Simulation summary

According to r²SCAN+rVV10, Sn2InMnTe2 in P-3m1, no. 164 has a magnetic moment of 0.00 μB/atom. At the r²SCAN+U level, CoCrF6 in P21/c shows a formation energy of -2.59 eV/atom. At the DFT (r2SCAN) level, Rb2BeP2 in Cmc21 shows a calculated least direct gap of 1.75 eV. According to DFT (r2SCAN), Be11Ni6Sc2 in R-3m, no. 166 has a density of 4.68 g/cm³, a cohesive energy of 4.39 eV/atom and a states at Fermi level of 0.459 per eV per atom. At the DFT-PBE level, Pt3U2Si in P63/mmc, no. 194 shows a volume of 18.0 Å³/atom. Experimentally, HfO2 (monoclinic, P21/c) has a formation enthalpy of -1144.7 kJ/mol (298 K). At the DFT (r2SCAN) level, HfO2 in I4/m shows a formation energy of -3.66 eV/atom. Experimentally, InSb0.5As0.5 (alloy, zinc blende, F-43m) has a band gap of 0.11 eV (film, 5 K, magneto-infrared transmission). According to HSE06 with spin-orbit coupling, ordered InSb0.5As0.5 in I-42d, no. 122 has a calculated band gap of 0.36 eV. According to r²SCAN+U, CeCu3Os4O12 in Im-3 has a density of 9.95 g/cm³, an energy above competing phases of 97 meV/atom and a states at Fermi level of 0.32 per eV per atom. At the r²SCAN+rVV10 level, LiOsWO6 in R3 shows a largest atomic moment of 1.13 μB, a magnetisation of 0.00 T and a lead of parallel spins over the best other order of -156 meV per magnetic atom. According to HSE06+D3, KBiTc2O6 in R3 has a largest atomic moment of 1.61 μB, a magnetisation of 0.00 T and a lead of parallel spins over the best other order of -206 meV per magnetic atom. According to r²SCAN+U, Mn2NiNaO6 in C2/m, no. 12 has a largest atomic moment of 2.64 μB and a magnetisation of 0.49 T. At the r²SCAN+U level, MnClF in Pmn21, no. 31 shows a formation energy of -2.24 eV/atom.